Calculated properties

Calculations on a sheet of 1T-PtSe2 in P-3m1 (3 layers) with LDA (VWN) yield a calculated band gap of 0.00 eV. Experiment gives PtSe2 (P-3m1) a band gap of 1.1 eV (film, 2 layers, 77 K, scanning tunnelling spectroscopy).
Calculations on a (010)-oriented surface of orthorhombic MoPAs in Cmc2_1 (11.6 Å thin film) with MACE-MPA-0 (machine-learned potential) yield a surface energy of 0.80 J/m².
With PBE, we obtain for a neutral Y vacancy in rock-salt YAs in Fm-3m (32-atom cell, Y-rich) (remark: doubtful: it includes the strain energy of another functional's geometry) a formation energy of 6.00 eV.
With MACE-MPA-0 (machine-learned potential), we obtain for cubic Ti3AlN in Pm-3m a volume of 14.1 Å³ per atom.